Calculated properties

1. Cl1 Ni1 P1 Zn1 (I-4m2, tetragonal), P = 1.5 GPa: PW91 DOS within ~0.2 eV of EF 0.557 states/eV per atom
2. gallium antimonide, ε_[001] = +0.8%, uniaxial: PBE lowest zone-centre optic mode frequency (negative when imaginary) 212.1 cm⁻¹
3. double perovskite Ca2CoReO6: PBE+U largest local magnetic moment (spin contribution) 2.660 μB
4. Ga4AlN5 (I-4m2), -1.5% biaxial strain in the (100) plane: GFN1-xTB (tight binding) cell volume per atom 12.5 Å³/atom
5. Lu1 O8 Sc1 Ta2 (P2, monoclinic), -0.75% isotropic strain within the (001) plane: MACE-MPA-0+D3(BJ) (machine-learned potential) strain energy 1.161 meV per atom, average in-plane normal stress (+ tensile, − compressive) -2.087 GPa
6. C1 N3 Ta2 Zr2 (P4/mmm, tetragonal), P = 8 GPa: PBEsol computed band gap 0.00 eV
7. Ge2C (P-3m1): PBEsol density ρ 5.719 g/cm³, mean nearest-neighbour distance 1.994 angstrom, length of lattice vector a 3.395 angstrom, cell parameter along the c axis 9.151 angstrom, average C-site bond length (4 nearest neighbors) 1.948 angstrom
8. TaNbCN (P-6): vdW-DF2 DOS within ~0.4 eV of EF 0.418 states/eV per atom
9. Ba1 O6 Sr1 Zr2 (P4/mmm, tetragonal), +1.5% biaxial strain parallel to (001), zero out-of-plane strain: HSE06@PBE computed band gap 5.02 eV
10. Cu1 K2 Sb1 (Cmcm, orthorhombic), +1% isotropic strain within the (001) plane: r2SCAN d_max from Sb to its first coordination shell 2.504 angstrom, (001) out-of-plane strain -0.897 %
11. molybdic oxide, 2D sheet: HSE06@PBE computed band gap 3.24 eV
12. In4GaAs3Sb2 (Cm), +1.6% biaxial strain in the (010) plane: PBEsol length of lattice vector a 14.73 angstrom, cell length b 4.324 angstrom, cell parameter along the c axis 10.85 angstrom, density ρ 5.510 g/cm³, mean nearest-neighbour distance 2.634 angstrom, shortest bond length from Sb to its first coordination sphere 2.684 angstrom
13. Ba1 Ni1 Se2 (R-3m, rhombohedral), +1% isotropic strain within the (0001) plane: PBEsol length of lattice vector a 4.129 angstrom, cell parameter along the c axis 19.28 angstrom, density ρ 6.195 g/cm³, mean nearest-neighbour distance 2.770 angstrom, shortest bond length from Ni to its first coordination sphere 2.638 angstrom, d_max from Ni to its first coordination shell 2.638 angstrom
14. fcc cobalt: PBEsol DOS within ~0.2 eV of EF 1.184 states/eV per atom, ⟨vF⟩ 3.724 10⁵ m/s, spin polarization around the Fermi energy -73.50 %, largest local magnetic moment (spin contribution) 1.725 μB; vs expt.: Co (cubic close-packed (fcc), nanocrystalline, Fm-3m): ordered moment = 1.8 μB (film, 21.6 nm, for Co, 300 K, SQUID magnetometry)
15. La1 P5 Y4 (R-3m, rhombohedral): LDA DOS within ~0.2 eV of EF 0.131 states/eV per atom
16. wurtzite indium(III) phosphide: GFN1-xTB (tight binding) elastic constant C44 20.26 GPa, Poisson's ratio νH in the Hill approximation 0.335, hardness (Vickers, empirical estimate) 3.785 GPa, longitudinal acoustic velocity (polycrystalline average) 4.724 km/s, S-wave velocity of the polycrystalline material 2.352 km/s, Debye temperature (elastic) 262.8 K; vs expt.: InP (F-43m): nanoindentation hardness = 5.1 GPa, longitudinal speed of sound = 5.16 km/s; InP (zincblende, F-43m): Poisson's ratio = 0.369 (300 K, stress and strain within {111} plane; derived from measured elastic constants, ultrasonic wave velocity), transverse speed of sound = 3.1 km/s (300 K), Debye temperature = 321 K (0 K)